{"compound": "CoPd4Ru3Si4", "space_group": "#121", "method": "HSE06", "DOS within ~0.4 eV of EF [states/eV per atom]": 0.370, "spin polarization P close to the Fermi level [%]": -22.83, "highest spin moment of any atom [Bohr magnetons]": 2.070}
{"compound": "Cu4S6SiSn", "space_group": "#8", "system": "-3.6% biaxial strain parallel to (001)", "method": "r2SCAN+D3(BJ)", "E_strained − E_unstrained [meV/atom]": 23.52, "mean in-plane normal stress in the tension-positive convention [GPa]": -5.788}
{"compound": "AgBS2", "space_group": "#122", "method": "r2SCAN", "formation energy [eV/atom]": -0.35}
{"compound": "Ta2SiP3", "space_group": "P-4m2", "method": "HSE06", "remark": "doubtful: it includes the strain energy of another functional's geometry", "formation energy [eV/atom]": -0.69}
{"compound": "Bi6Ca4O13", "space_group": "#38", "system": "at 10 GPa", "observed": "Bi6Ca4O13 (Amm2) at ambient pressure: band gap 2.82 eV (powder, diffuse reflectance)", "method": "DD-r2SCANH", "calculated Eg^dir [eV]": 3.412}
{"compound": "As4Mg2PbSi", "space_group": "#82", "method": "HSE06", "formation energy [eV/atom]": -0.32}
{"compound": "PRuY", "space_group": "#189", "method": "MS-PBEl", "remark": "doubtful: it includes the strain energy of another functional's geometry", "formation energy [eV/atom]": -1.09}
{"compound": "AlCNSi", "space_group": "#156", "method": "DD-RSH-CAM", "calculated electronic band gap [eV]": 4.92}
{"compound": "Ba2GaNbO6", "space_group": "Fm-3m", "method": "r2SCAN", "average volume per atom [A^3/atom]": 13.1}
{"compound": "Al3Ca2Pd", "space_group": "#166", "method": "PBEsol", "basal-plane resistivity scaling figure of merit (ρ0λ) [10⁻¹⁶ Ω m²]": 12.07, "ρ0 × λ (∥ c) [10⁻¹⁶ Ω m²]": 13.62, "polycrystalline Poisson's ratio ν (Hill average)": 0.228, "vL (polycrystal) [km s⁻¹]": 6.035, "transverse elastic wave velocity in the polycrystal [km s⁻¹]": 3.583, "Debye temperature from elastic wave velocities [K]": 437.2}
{"compound": "AuTlBr4", "space_group": "C2/m", "system": "-1.5% biaxial strain in the (010) plane", "method": "rVV10", "calculated electronic band gap [eV]": 0.52}
{"compound": "Br6CaCsSb", "space_group": "#149", "method": "PET-OMAD-S (machine-learned potential)", "average volume per atom [A^3/atom]": 41.3}
{"compound": "Co4NiSc5", "space_group": "#123", "system": "+2.4% axial strain in the [100] direction", "method": "r2SCAN", "DOS within ~0.2 eV of EF [states/eV per atom]": 0.392, "spin polarization P close to the Fermi level [%]": 25.85, "highest spin moment of any atom [Bohr magnetons]": 1.163, "E_strained − E_unstrained [meV/atom]": 4.688, "σ (uniaxial, tension positive) [GPa]": 4.045}
{"compound": "Co2Ni2Ru", "space_group": "#166", "system": "+0.8% biaxial strain parallel to (0001)", "method": "MACE-MPA-0 (machine-learned potential)", "lowest zone-centre optic mode frequency (negative when imaginary) [cm-1]": 80.07}
{"compound": "GaLa2Y", "space_group": "#123", "system": "fixed La2YSn cell", "method": "r2SCAN+SOC", "remark": "doubtful", "DOS within ~0.2 eV of EF [states/eV per atom]": 0.978}
{"compound": "C7Mo2Si2Ti3", "space_group": "#160", "method": "SevenNet-0 (machine-learned potential)", "Voigt–Reuss–Hill shear modulus [GPa]": 30.70, "Young's modulus (Voigt–Reuss–Hill average) [GPa]": 87.36, "elastic tensor component C11 [GPa]": 237.4, "elastic tensor component C12 [GPa]": 143.6, "elastic tensor component C13 [GPa]": 166.2, "elastic tensor component C33 [GPa]": 291.0}
{"compound": "Mo4Si3Ge", "space_group": "C2/m", "method": "r2SCAN", "DOS within ~0.2 eV of EF [states/eV per atom]": 0.683}
{"compound": "AsNa2PRb4", "space_group": "#187", "method": "r2SCAN", "average volume per atom [A^3/atom]": 34.9}
{"compound": "TiZrCrMo3", "space_group": "R3m", "method": "HISS", "remark": "doubtful: the average over energy may be far from the value at the Fermi level itself, and can even change the other way", "DOS within ~0.2 eV of EF [states/eV per atom]": 0.374}
{"compound": "GeN4Sc2Zn", "space_group": "#82", "method": "r2SCAN+D3(BJ)-ATM", "average volume per atom [A^3/atom]": 12.8}
{"compound": "AgAl2AuO4", "space_group": "#187", "method": "r2SCAN+D3(BJ)", "formation energy [eV/atom]": -2.21}
{"compound": "CGaTa3", "space_group": "#63", "method": "PET-OMAD-S (machine-learned potential)", "Voigt–Reuss–Hill shear modulus [GPa]": 101.7, "Young's modulus (Voigt–Reuss–Hill average) [GPa]": 262.0, "polycrystalline Poisson's ratio ν (Hill average)": 0.288, "vL (polycrystal) [km s⁻¹]": 4.872, "transverse elastic wave velocity in the polycrystal [km s⁻¹]": 2.658, "Debye temperature from elastic wave velocities [K]": 362.7}
{"compound": "AuNiZr2", "space_group": "#99", "method": "LDA", "remark": "doubtful: it includes the strain energy of another functional's geometry", "formation energy [eV/atom]": -0.42}
{"compound": "CHf2Se", "space_group": "#166", "method": "r2SCAN", "unit cell dimension a [Å]": 3.453, "lattice constant c [Å]": 18.69, "ρ_calc [g cm⁻³]": 11.57, "average nearest-neighbour interatomic distance [Å]": 2.425}
{"compound": "PbSiO4", "space_group": "P2221", "method": "SCAN", "calculated electronic band gap [eV]": 1.94}
{"compound": "C3NNb4", "space_group": "#42", "method": "rev-vdW-DF2", "remark": "doubtful: it includes the strain energy of another functional's geometry", "formation energy [eV/atom]": -0.51}
{"compound": "Pt3Rh", "space_group": "#123", "method": "r2SCAN", "average volume per atom [A^3/atom]": 14.9}
{"compound": "Hf2TiAlC4", "space_group": "Pmmm", "method": "optPBE-vdW", "formation energy [eV/atom]": -0.56}
{"compound": "Pb3ZnSe4", "space_group": "Amm2", "method": "WC", "remark": "doubtful", "electron effective mass [m0]": 0.20}
{"compound": "Ta7W", "space_group": "Cmmm", "method": "EAM (force field)", "lowest zone-centre optic mode frequency (negative when imaginary) [cm-1]": 86.94}
{"compound": "MgZrN2", "space_group": "R-3m", "system": "at 15 GPa", "method": "PET-OMat-S (machine-learned potential)", "average lattice thermal conductivity at 300 K [W m-1 K-1]": 26.85, "lattice thermal conductivity κ⊥ (normal to c) at 300 K [W m-1 K-1]": 29.31, "lattice contribution to the c-axis thermal conductivity at 300 K [W m-1 K-1]": 21.91, "average lattice thermal conductivity of the isotopically pure crystal at 300 K [W m-1 K-1]": 28.36}
{"compound": "HfCr2N", "space_group": "P4/nmm", "method": "PBEsol", "formation energy [eV/atom]": -0.83}